monoclinic N5 Sc4 Y1 (C2/m), (100) facet, 4.7-Å-thick slab
functional: PET-OMat-S (machine-learned potential)
surface energy per unit area: 2.86 J m⁻²

alpha-cristobalite-like CO₂
functional: r²SCAN
cell volume per atom: 7.5 Å³ per atom
measured: CO2 (Pa-3): volume = 14.82 Å³/atom (150 K, diffraction)

monoclinic S4 Se1 Zn5 (Cm), neutral S monovacancy (site 4 of 4), 30 atoms/cell
functional: PBEsol
calculated largest energy gap near the Fermi level: 1.417 eV
calculated HOMO-LUMO gap: 1.417 eV

cubic Al1 C2 Fe6 In1 (Fm3̄m)
functional: PBEsol
remark: doubtful
total magnetic moment per atom: 0.62 μB per atom

Co1 Pt1, (001)-oriented slab, approximately 9 Å thick, {311} in cubic notation
functional: r²SCAN
work function φ: 5.09 eV

orthorhombic B4 Fe2 Mo1 (Immm), W replacing Mo, 1/5 substitution
functional: PBEsol
ΔE_sub: 0.36 eV

cubic In1 N4 Sc3 (Pm3̄m)
functional: PBE
calculated energy gap: 0.51 eV

HfZrCl8 (P2)
functional: LDA
remark: doubtful
hole conductivity effective mass (directional harmonic mean): 1.380 mₑ

4H-GaSe
functional: LDA
hole conductivity effective mass (directional harmonic mean): 0.193 mₑ
measured: GaSe (P63mc): hole mass = 1.17 m_e (film, 3 layers, in the basal plane, room-temperature ARPES)

tetragonal Cl1 I1 Rb2 (P4/mmm)
functional: r²SCAN
formation energy from the elements: -1.98 eV per atom

zinc blende CdO
functional: HSE06
calculated energy gap: 1.00 eV
measured: CdO (Fm-3m): optical gap = 2.5 eV (direct)

monoclinic Au1 Se1 (C2/m), (010) facet, 5.6-Å-thick slab
functional: revPBE
work function φ: 4.34 eV

monoclinic Ge3 Si5 Ti8 (P2/m), neutral Ge monovacancy (site 1 of 2), 32-atom supercell, referenced to the pure elements
functional: r²SCAN
E_f: 1.83 eV

MgZn2O3 (Cmc21), N substituting for O (site 2 of 3), 16.7% N
functional: PBE+D3(BJ)
remark: doubtful: the moment doesn't fit the electron count, so bands are partly filled on this k-mesh
total magnetization of the cell: 0.714 μB
largest atomic spin magnetic moment: 0.165 μB

hexagonal Mo1 O2 S2 W1 (P6̄m2), In replacing Mo, -1% biaxial strain in the (0001) plane (indexed on the ordered cell), 1 in 4
functional: PBE+D3(BJ)
remark: doubtful
DOS near E_F (about ±0.4 eV): 0.260 states/eV per atom

trigonal Hf1 O2 (P3̄m1), Se replacing O, 1/18 substitution
functional: PBE+D3(BJ)
remark: doubtful
ΔE_sub: 3.52 eV